Simulation summary

HSE predicts that the (100) surface plane of BaIn₃Pt (P4/nmm) (9.6-Å-thick slab) has a WF of 3.55 eV. PET-MAD-S 1.6 (machine-learned potential) gives F₆Na₂Th (P-31m) a volume of 15.6 Å³/atom. PBEsol+DMFT predicts that Cr₂TaW (Fm-3m) has a largest long-lived d-shell local moment in the paramagnetic state of 0.149 μ_B, a maximum instantaneous local moment of a d shell of 1.855 μ_B and a mass enhancement m*/m of 1.177. GGA-PBEsol gives Co_Pt⁰ (site 4 of 4) in CoNi₃Pt₄Si₈ (Pm) (32 atoms per supercell) a N(E) within ~0.4 eV of EF of 0.268 states/eV per atom. GGA-PBEsol predicts that the (010) surface of AuGaS2 (Cc) (8.4 Å film) has a surface formation energy of 0.35 J/m^2. HSEsol gives a (110) film of LaY3In2 (about 9 Å thick ({10-10} on the underlying hexagonal axes), with Al for the outermost In) a calculated E_gap of 0.00 eV. HSE06+D3 gives MoReSe₆Ta (Cm) a mean layer spacing of 6.597 Å. r²SCAN gives Zr2TiNb3N6 (P3m1) a N(E) within ~0.4 eV of EF of 0.342 states/eV per atom. vdW-DF-cx predicts that Al₄IrNiRh₂ (R-3m) has a N(E) within ~0.4 eV of EF of 0.479 states/eV per atom. r²SCAN predicts that Oᵢ⁰ in Al₈Ni₆Zn (R-3) (60-atom cell, chemical potentials of the pure elements) has a formation enthalpy of -1.90 eV. GGA-PBEsol gives the (001) surface plane of marrite (AgAsPbS₃) (3.6-Å-thick slab) a surface formation energy of 0.22 J/m^2. r²SCAN+rVV10 predicts that Al₅Ni₃Pt₂ (P4/mmm) has a N(E) within ~0.2 eV of EF of 0.376 states/eV per atom. r²SCAN gives NiAs-type IrSn (P6₃/mmc) a volume of 19.4 Å³/atom. In experiments on it, the volume is 19.05 Å³/atom (diffraction). r²SCAN gives a (001)-oriented film of MgRu₆V₅ (thickness ≈ 13 Å, indexed as {110} in the underlying cubic cell, Os substituted for the outermost Ru) a WF of 5.05 eV. GGA-PBEsol gives Na_Ca in Ca₃InO (Pm-3m) (with 16.7% sodium) a N(E) within ~0.4 eV of EF of 0.496 states/eV per atom. PET-MAD-S 1.6 (machine-learned potential) gives a neutral Ta vacancy in TaNb7 (I4/mmm) (32-atom cell, Ta-rich) a formation enthalpy of 2.64 eV. rVV10 gives P_Te (5-fold site) in CoTaTe₂ (P2₁/c) (site fraction 1/16) a ΔE_sub of -0.35 eV. HSE gives a (110)-oriented film of RhRuTiZn (about 9 Å thick, with cobalt in place of the outermost rhodium) a N(E) within ~0.2 eV of EF of 0.484 states/eV per atom. r²SCAN predicts that Al₃Ga₄P₇ (I-4m2) has a cell length a of 3.865 Å and a lattice constant c of 38.22 Å. HISS gives the (11-20) surface plane of NiRu₃ (P-6m2) (4.0-Å-thick slab) a N(E) within ~0.2 eV of EF of 0.580 states/eV per atom. HSE predicts that half-Heusler GePtTi (F-43m) has a calculated widest DOS gap near the Fermi level EF of 1.634 eV and a calculated electronic gap between occupied and empty levels of 1.634 eV. LDA predicts that Mg_Tl in HgI₄SnTl₂ (C2/m) (with 8.33% magnesium) has a calculated widest DOS gap near the Fermi level EF of 1.537 eV and a calculated electronic gap between occupied and empty levels of 0.000 eV. GGA-PBEsol predicts that CuPtScSn (F-43m) has a volume of 16.7 Å³/atom. rVV10 gives a sheet of MnC2O6 (R-3) (2 layers) an energy of cleavage of 0.33 J/m^2.